Calculated properties

crystal, symmetry, measured, method, result
stannite Cu2HgGeTe4, -, -, HSE06, calculated least direct gap 0.42 eV; calculated band gap with spin-orbit coupling 0.13 eV
Ba6ZrO8, Fm-3m, -, an optimally tuned hybrid (PBE-based), tuned share of exact exchange at short range 24.7 %; spread of the Wannier function that it's tuned on 1.81 Å²
Sr4PdCu3, P-6m2, -, "phonons alone in r²SCAN, at 300 K", mean free path of electrons at 300 K in r2SCAN 16.4 nm
Ba2CdSe3, Pnma, volume = 30.79 Å³/atom (diffraction), r²SCAN+rVV10, volume 31.0 Å³/atom